First-principles data

SG4 predicts that orthorhombic Au1 Ba1 Sn1 (Pmmm, no. 47) has an E_form of -0.65 eV/atom.
HSE06+D3 gives monoclinic Al2 S3 Te2 (C2/m, no. 12) a computed min. direct gap of 1.462 eV.
WC predicts that ScInPbI6 (P312) (remark: without LO-TO splitting) has a highest-frequency Γ mode without LO–TO splitting of 202 cm^-1.
vdW-DF-cx predicts that anatase TiO2 (I41/amd) (+2.25% shear strain between [001] and [110]) has a computed energy band gap of 2.04 eV. Measurements on unstrained TiO2 (anatase, I41/amd) find a band gap of 3.14 eV (powder, single-beam photoacoustic spectroscopy).
BEEF-vdW predicts that tetragonal Nb1 O4 Rb3 (I4̄2m, no. 121) has a bulk elastic modulus of 27 GPa.
r²SCAN gives LuKO2 (R-3m) (remark: doubtful: the cell is unstable against strain in DFT) an elastic tensor component C11 of 164.5 GPa, an elastic tensor component C12 of 41.18 GPa, an elastic tensor component C13 of 24.27 GPa, an elastic tensor component C33 of 259.9 GPa and an elastic tensor component C44 of -27.96 GPa.
PET-OMat-S (machine-learned potential) gives cubic In1 Nb15 (Pm3̄m, no. 221) (+1.5% shear, axes [001] and [110]) a strain energy of 0.080 meV/atom and a shear component of the stress tensor of 0.126 GPa.
HSE gives tetragonal Al4 Ga1 Ir5 (P4/mmm, no. 123) (+4.5% shear, axes [110] and [001]) a DOS within ~0.2 eV of EF of 0.172 states/eV per atom, a strain energy of 11.30 meV/atom and a shear component of the stress tensor of 5.974 GPa.